| Formula | Symmetry | System | Theory | Result | measured |
|---|---|---|---|---|---|
| NH4Sn2I5 | I222 | - | r²SCAN | ΔH_f -0.42 eV/atom | - |
| MgC2O4 | P21/c | - | GGA-PBE | magnetization M 0.00 μB per atom | - |
| KYP2O6 | P6_3/mmc | - | r²SCAN | mass per unit volume 3.00 g/cc; E_coh 5.67 eV/atom | - |
| Gd4O5Se | P-3m1 | - | GGA-PBE | ΔH_f -3.22 eV/atom | - |
| calcium hexafluorozirconate (CaZrF6) | R-3 | - | r2SCAN+rVV10 | magnetization M 0.00 μB per atom | - |
| CaV2F6 | Fddd | - | r²SCAN | maximum local moment m_max 2.22 μB; μ_0M 0.00 T; energy of the lowest non-ferromagnetic order relative to the ferromagnetic state -114 meV per magnetic atom | - |
| Cs2KLaP2 | Ibam | - | r²SCAN | calculated bandgap energy 1.61 eV | - |
| BaTi2As2O | P4/mmm | double counting: fixed, kelvin: 600 | PBEsol+DMFT at 600 K with a fixed double counting, paramagnetic | DMFT gap in the paramagnetic phase 0.0 eV; m*/m_DFT from DMFT 1.3; DMFT-calculated electronic heat capacity coefficient per f.u. 10.3 mJ/(mol K²); largest screened local moment along one axis from paramagnetic DMFT 0.3 μB; maximum DMFT instantaneous local moment √⟨m_z²⟩ 1.51 μB | - |
| strontium metaborate (SrB2O4) | Pbcn | - | r²SCAN | ΔH_f -2.92 eV/atom | - |
| MnVO4 | P-42_1m | - | r²SCAN | calculated lowest direct bandgap 0.36 eV | - |
| EuAgAs | P6_3/mmc | - | r²SCAN | maximum local moment m_max 6.88 μB; μ_0M 1.15 T; abs(P(E_F)) 100 %; energy of the lowest non-ferromagnetic order relative to the ferromagnetic state 7 meV per magnetic atom | saturation moment per atom 2.217 μB (single crystal, in a saturating field, in the basal plane, 2 K, dc magnetization at 9 T) |
| TiTa3C4 | Pm-3m | - | r²SCAN | ΔH_f -0.81 eV/atom | - |